Simulation summary

Crystal, Symmetry, Theory, Volume per atom [Å^3/atom], experiment
Ti2PtNiSi2, Pmn21, r2SCAN, 13.9, -
rhombohedral lanthanum aluminate, "R-3c, no. 167", PBE, 11.2, volume 11.05 Å³/atom (diffraction)
GeSe2 (germanium diselenide), "Fdd2, no. 43", MACE-MPA-0 (machine-learned potential), 31.4, -
CdI2-type platinum dioxide, -, r2SCAN+D3(BJ), 11.5, -
GaAl3B2As6, "Cm, no. 8", PET-OMat-S (machine-learned potential), 20.1, -
YSc4GaN6, "Cmmm, no. 65", PBEsol, 11.5, -
CdZn2Se3, "Imm2, no. 44", PBE, 25.5, -
TiW4, "C2/m, no. 12", EAM (force field), 16.2, -
Hf2SnSiO8, I-4m2, r2SCAN, 11.8, -
hexagonal tantalum diboride, -, PBEsol, 9.1, volume 8.93 Å³/atom (diffraction)
Sn5GeN8, "Pm, no. 6", PBEsol, 15.6, -
Cs2Pb2Br5Cl, "I4/mmm, no. 139", PBEsol, 39.6, -
ZrTiGe2, "P-6m2, no. 187", PBE, 19.1, -
HfMoWTiO8, "Pmmm, no. 47", PBE, 11.7, -
Ca2HgSn, I4/mmm, r2SCAN+D3(BJ)-ATM+SOC, 27.2, -
Ta3Nb2VN6, P-6, PBE, 11.2, -
YAlIn2, "P4/mmm, no. 123", PBE, 23.3, -
Li2RhGa, F-43m, MACE-MPA-0 (machine-learned potential), 13.6, volume 13.72 Å³/atom (diffraction)
MgCdZn4O6, "P3, no. 143", MACE-MPA-0 (machine-learned potential), 13.0, -
ZnTe (zinc telluride), -, PBEsol, 27.9, volume 28.22 Å³/atom (diffraction)
In4YGaAl6N12, P1, PBEsol, 12.6, -
SnPb2SiO8, "P2, no. 3", PBE, 12.4, -
Hf2CSi, "Pmn2_1, no. 31", PBEsol, 15.4, -
Ga3PBi2, "Imm2, no. 44", PBEsol, 27.3, -
Li4AlTaO6, "Amm2, no. 38", SevenNet-0 (machine-learned potential), 10.9, -
HfZrSi2O8, "I-4m2, no. 119", MACE-MPA-0 (machine-learned potential), 11.2, -
Sc2InN3, P4/mmm, PBEsol, 11.7, -
YScIn2Al8N12, "Cm, no. 8", PET-OMat-S (machine-learned potential), 12.2, -
Pb2Cd3HgSe2Te4, "Cm, no. 8", PBEsol, 32.0, -
In6AlGaP2Sb6, "Imm2, no. 44", r2SCAN, 31.2, -
GeSc2SeTe3, "Imm2, no. 44", PBEsol, 26.6, -
Cu3Bi2, P-3m1, PBE+D3(BJ), 19.7, -